First-principles data

Q: What does r2SCAN give for SiTeI₂ in C2/m (remark: doubtful)?
A: The electronic DOS in a window of about ±0.2 eV centered on the Fermi energy is 0.269 states/eV per atom.

Q: What does PBEsol give for Sn2GeSi in P-4m2 (-0.5% biaxial strain in the (001) plane) (remark: without LO-TO splitting)?
A: The highest-frequency Γ mode without LO–TO splitting is 326 1/cm.

Q: What does PBEsol give for WNbO4 in Cmmm (-1.5% uniaxial strain along [010])?
A: The a is 6.961 Å, the unit cell dimension b is 6.924 Å, the unit cell dimension c is 2.782 Å, the crystallographic density D_x is 8.439 g/cm^3, the mean nearest-neighbour (NN) spacing is 1.976 Å and the minimum distance from O to its nearest neighbors is 1.954 Å.

Task: estimate the SCAN result for Au₂Ta₂P₃Cl₃ in Amm2.
Answer: electronic DOS in a window of about ±0.2 eV centered on the Fermi energy 0.358 states/eV per atom

Q: What does PBE give for BaZrNi₈Sn₂ in Cmmm (-1.5% [100] uniaxial strain)?
A: The a is 5.033 Å, the unit cell dimension b is 9.000 Å, the unit cell dimension c is 8.360 Å, the crystallographic density D_x is 8.205 g/cm^3, the mean nearest-neighbour (NN) spacing is 2.550 Å and the minimum distance from Zr to its nearest neighbors is 2.770 Å.

Task: estimate the GFN1-xTB (tight binding) result for α-GaN (ε_biax = +3% in the (112̄0) plane).
Answer: average volume per atom 13.5 Å^3/atom
In experiments on unstrained GaN (P63mc), the volume is 11.52 Å³/atom (diffraction).

Task: estimate the LDA result for Ti₅Ge₃ in P6₃/mcm (ε_biax = -2% in the (0001) plane).
Answer: computed bandgap 0.00 eV
Measurements on unstrained Ti5Ge3 (P63/mcm) find a band gap of 0 eV (metallic, no gap).

Task: estimate the PBE result for Cd₃SSeTe in Imm2.
Answer: computed lowest direct band-gap energy E_dir 0.444 eV

Q: What does rev-vdW-DF2 give for ordered Ta₀.₅Nb₀.₅N in P6̄m2 (remark: doubtful)?
A: The electronic DOS in a window of about ±0.2 eV centered on the Fermi energy is 0.069 states/eV per atom.

Task: estimate the r2SCAN result for CuZn₃O₄ in Cm.
Answer: computed bandgap 0.00 eV

Q: What does WC give for TiNb₂CN₂ in I4mm ([001]–[100] shear strain: +6.75%)?
A: The electronic DOS in a window of about ±0.2 eV centered on the Fermi energy is 0.411 states/eV per atom.

Q: What does HSEsol give for Bi₅SbSe₂Te₇ in P3m1?
A: The computed bandgap is 0.33 eV.

Task: estimate the SevenNet-0 (machine-learned potential) result for AuAg₇InSn in Pm (+0.8% [001] uniaxial strain).
Answer: average volume per atom 19.5 Å^3/atom

Task: estimate the PBEsol result for NaInZr₂O₆ in P4/mmm.
Answer: a 4.069 Å, unit cell dimension c 8.175 Å, crystallographic density D_x 5.108 g/cm^3 and mean nearest-neighbour (NN) spacing 2.188 Å

Q: What does PET-OMAD-S (machine-learned potential) give for Pd₂ZnBi in Fm3̄m (same cell size and shape as Pd₂AgBi)?
A: The lowest zone-centre optic mode frequency (negative when imaginary) is 70.90 1/cm.

Task: estimate the vdW-DF result for IrCo₅ in Amm2 (at p = 3 GPa).
Answer: electronic DOS in a window of about ±0.2 eV centered on the Fermi energy 1.102 states/eV per atom, DOS spin polarization near E_F -23.76 % and max. atomic spin moment m_s 1.716 μB

Q: What does HSE06@PBE give for GeSi₂ in P3̄m1 (ε_biax = -1% in the (0001) plane)?
A: The computed lowest direct band-gap energy E_dir is 2.075 eV.

Q: What does PBE+D3(BJ) give for AlPS2Te2 in C2 (+3% biaxial strain in the (001) plane)?
A: The average volume per atom is 29.0 Å^3/atom.

Q: What does r2SCAN give for BaZrO₂Se in P4/mmm (at p = 5 GPa)?
A: The average volume per atom is 18.9 Å^3/atom.

Task: estimate the PBE result for Pb2ZrTiO6 in P4mm (remark: without LO-TO splitting).
Answer: highest-frequency Γ mode without LO–TO splitting 794 1/cm

Q: What does LDA give for CSi₃ in P3m1 (ε_biax = +0.5% in the (0001) plane)?
A: The electronic DOS in a window of about ±0.2 eV centered on the Fermi energy is 0.167 states/eV per atom.

Q: What does LDA give for In₂Al₅ in C2/m?
A: The average volume per atom is 18.8 Å^3/atom.

Q: What does PBEsol give for ordered Hg₀.₅Zn₀.₅S in Cm (+1.5% [010] uniaxial strain)?
A: The electron band mass is 0.07 m_e.

Q: What does LDA give for α-Ga₄GeO₈ in C2/m?
A: The average volume per atom is 10.7 Å^3/atom.
In the lab, it shows a volume of 10.84 Å³/atom (diffraction).